DFT results

PdCu$_2$Ag (P4/mmm), on the lattice of PdCu2In by DFT-HSE06 -> theoretical band gap 0.0 eV
TiZrTa$_2$Si$_2$ (I4mm) by DFT-PBEsol -> theoretical band gap 0.0 eV
Zr4CN3 (Pm) by r2SCAN+SOC -> theoretical band gap 0.0 eV
SnGeSeTe (P2$_1$/m), +2% uniaxial strain along [010] by DD-PBE0 (remark: doubtful: the step to a band edge, which was taken from another method's bands, may not hold here) -> theoretical band gap 0.6 eV
ordered In$_{0.5}$Al$_{0.5}$Sn (P4/mmm) by DFT (LDA) -> theoretical band gap 0.0 eV
half-Heusler ZrIrSb, -3.6% biaxial strain in the (001) plane by DFT-HSE06 -> theoretical band gap 1.9 eV; vs experiment: unstrained ZrIrSb (F-43m): optical gap 1.9 eV (diffuse reflectance)
InGaAl₂N₄ (I4̄2m, #121), +1.2% biaxial strain in the (001) plane by HSE03 -> theoretical band gap 2.9 eV
cesium lead chloride (I4/mcm), on the lattice of CsPbBr3 by DFT-HSE06 -> theoretical band gap 3.3 eV
K2Te (Fm-3m) by DFT-PBEsol -> theoretical band gap 2.2 eV
Sn$_2$Ge$_2$SSe$_3$ (Pm), +1% biaxial strain in the (001) plane by r2SCANh+SOC -> theoretical band gap 1.3 eV
Ir$_2$RhPt (I$\bar{4}$m2) by DFT-r2SCAN -> theoretical band gap 0.0 eV
2H-ScCuO2 (P63/mmc), at 2.5 GPa by mBEEF -> theoretical band gap 2.7 eV; vs experiment: ScCuO2 (phase not stated) at ambient pressure: optical gap 3.3 eV
YBS$_3$ (C2/m), +2.25% biaxial strain in the (001) plane, other dimensions held by DFT-HSE06 -> theoretical band gap 2.4 eV
Nb$_2$WTaC$_4$ (Cm) by HISS+SOC -> theoretical band gap 0.0 eV
Mg$_2$Pb$_2$SnS$_5$ (R3m) by HISS -> theoretical band gap 0.9 eV
CaCdSi (F$\bar{4}$3m) by DFT-HSE06 -> theoretical band gap 1.0 eV
Hg$_2$Te$_2$Se$_3$S (Cm) by EV93 -> theoretical band gap 0.6 eV
HfTaSi$_2$C$_4$ (P3m1) by DFT-PBEsol -> theoretical band gap 0.0 eV
ordered CdS$_{0.2}$Se$_{0.8}$ (I$\bar{4}$m2) by r2SCAN+D3(BJ)-ATM -> theoretical band gap 1.1 eV
NaLiCdO$_2$ (P3m1), -1.5% biaxial strain in the (11-20) plane by r2SCANh -> theoretical band gap 2.3 eV
Ba$_3$Bi$_2$O$_5$Se (P4/mmm) by DFT-r2SCAN -> theoretical band gap 0.3 eV
SrNiAuGa (R3m) by BEEF-vdW -> theoretical band gap 0.0 eV
Ba$_4$SnGe$_3$O$_{12}$ (P1) by DFT-HSE06 -> theoretical band gap 4.7 eV
KYSSe (R3m) by DFT-HSE06 -> theoretical band gap 2.9 eV